We ran DFT (PBEsol) on WC-type tantalum monocarbide and found that its Debye temperature derived from elastic moduli is 475.3 K. In the lab, TaC (NaCl type, Fm-3m) shows a Debye temperature of 459 K (298 K, diffraction, X-ray Debye-Waller factors). When TiMoN2 [Imm2, No. 44] (biaxially strained by -2.4% in the (001) plane) is calculated with DFT (r2SCAN), the atomic volume is 9.5 Å^3/atom. When cubic mercury(II) fluoride is calculated with GW (G₀W₀@PBE), the calculated direct band gap is 2.669 eV. When K3NaMg4Sb4 [I4mm, No. 107] is calculated with DFT (PBEsol), the electron effective mass is 0.15 m0. When KLiTe [P4/nmm, No. 129] is calculated with rev-vdW-DF2 (remark: doubtful), the directionally averaged hole effective mass (harmonic mean) is 0.620 m0. When stannic oxide (SnO2) [I-42d, No. 122] is calculated with DFT (PBEsol), the B0 is 13 GPa. When SnO2 (P42/mnm) is measured, the bulk modulus is 205 GPa. When GaP [F-43m] (on the lattice of GaAs) is calculated with GW (G₀W₀@PBEsol), the calculated Eg is 1.60 eV. In experiments on unstrained GaP (cubic, F-43m), the band gap is 2.26 eV (300 K). When CaCd2Sb2 [P-3m1, No. 164] is calculated with DFT (PBEsol), the minimum optical phonon frequency ω_min at the Γ point (imaginary modes negative) is 43.37 cm^-1. When VWN2 [Imm2, No. 44] is calculated with DFT (PBEsol), the electron-phonon resistivity at 300 K is 13.1 μΩ-cm. When δ-TiCu [P4/mmm] is calculated with vdW-DF-cx, the average DOS within approximately ±0.2 eV of the Fermi level is 1.142 states/eV per atom and the average band velocity magnitude at EF is 4.025 10⁵ m/s. We ran PBEsol on HSE06 bands+SOC on antifluorite disodium sulfide [Fm-3m, No. 225] (biaxially strained by -1.5% in the (110) plane) and found that its directionally averaged electron mobility at room temperature is 90.34 cm2/V·s, its average electron mobility μe parallel to the strain plane at room temperature is 90.31 cm2/V·s and its electron mobility perpendicular to the strained plane at room temperature is 90.41 cm2/V·s. When NiAs-type PtSn [P6_3/mmc, No. 194] (biaxially strained by -3.6% in the (0001) plane) is calculated with DFT (r2SCAN), the in-plane ρλ product is 8.901 10⁻¹⁶ Ω m², the c-axis resistivity–mean free path product is 14.78 10⁻¹⁶ Ω m², the strain-induced change in total energy is 46.11 meV/atom and the mean biaxial stress (tension positive) is -9.923 GPa. We ran DFT (r2SCAN) on ZrTaC2 [P-6m2, No. 187] and found that its atomic volume is 12.0 Å^3/atom. We ran DFT (PBEsol) on MgZn2O3 [I-4m2] (+4.5% uniaxial strain along [001], other dimensions held) and found that its calculated direct band gap is 1.269 eV. In the lab, MgZn2O3 (alloy, P63mc) shows a band gap of 3.99 eV (film, optical transmission). We ran DFT (PBEsol) on BAl2As3 [I-4m2, No. 119] (remark: without LO-TO splitting) and found that its highest optical phonon frequency at Γ is 581 cm^-1. When ordered Hf0.5Ti0.5C [P4/nmm, No. 129] is calculated with DFT (PBEsol), the calculated density is 9.327 g/cm3, the mean nearest-neighbour (NN) spacing is 2.158 Å, the lattice constant a is 3.167 Å, the c-axis length is 8.891 Å and the mean bond length between the Ti site and its 6 nearest neighbours is 2.210 Å. When Nowotny–Juza lithium zinc nitride (biaxially strained by +1.5% in the (111) plane) is calculated with DFT (PBEsol), the lattice constant a is 4.893 Å, the calculated density is 4.897 g/cm3, the mean nearest-neighbour (NN) spacing is 2.084 Å, the shortest Zn–X distance (X in the first shell) is 2.089 Å, the d_max from Zn to its first coordination shell is 2.129 Å and the out-of-plane strain normal to (111) is -0.938 %. As measured, unstrained LiZnN (antifluorite type, F-43m) has a density of 4.61 g/cm³. As measured, unstrained LiZnN (C1 type, F-43m) has a = 4.89 Å (ordered). When hexagonal diamond Si [P63/mmc] is calculated with DFT (PBEsol), the VRH shear modulus G is 60.17 GPa, the isotropic Young's modulus in the Voigt–Reuss–Hill (VRH) scheme is 148.7 GPa, the elastic stiffness c11 is 184.6 GPa, the elastic stiffness c12 is 55.18 GPa and the elastic stiffness c13 is 38.43 GPa. Experiment gives Si (Fd-3m) a Young's modulus of 179 GPa. Experiment gives Si (phase not stated) a shear modulus of 66.5 GPa (isotropic average). We ran DFT (PBEsol) on rock-salt lead(II) selenide [Fm-3m, No. 225] (+2.4% [001] uniaxial strain) and found that its calculated density is 8.194 g/cm3, its mean nearest-neighbour (NN) spacing is 3.046 Å, its shortest Pb–X distance (X in the first shell) is 3.046 Å, its d_max from Pb to its first coordination shell is 3.125 Å and its average transverse strain is -0.185 %. Experimentally, unstrained PbSe (rock salt, Fm-3m) has a density of 8.26 g/cm³. When cubic SrF2 [Fm-3m] (-3.6% biaxial strain in the (001) plane, other dimensions held) is calculated with DFT (PBEsol), the strain-induced change in total energy is 26.61 meV/atom and the mean biaxial stress (tension positive) is -7.381 GPa. When K2NiF4-type caesium tetrachlorocadmate is calculated with vdW-DF2 (remark: doubtful), the directionally averaged hole effective mass (harmonic mean) is 3.123 m0. When CaMgS2 [P4/mmm] is calculated with DFT (PBEsol), the B0 is 68 GPa. When niobium(IV) carbide (NbC) [P-6m2, No. 187] (in the NbN lattice) is calculated with PBEsol+SOC, the calculated Eg is 0.00 eV. As measured, unstrained NbC (phase not stated) has a band gap of 0 eV (a metal, no gap). We ran DFT-LDA on Hg2ZnTe3 [I-4m2] and found that its VRH shear modulus G is 17.07 GPa, its isotropic Young's modulus in the Voigt–Reuss–Hill (VRH) scheme is 46.01 GPa, its elastic stiffness c11 is 77.09 GPa, its elastic stiffness c12 is 30.26 GPa, its elastic stiffness c13 is 43.51 GPa and its elastic stiffness c33 is 64.00 GPa.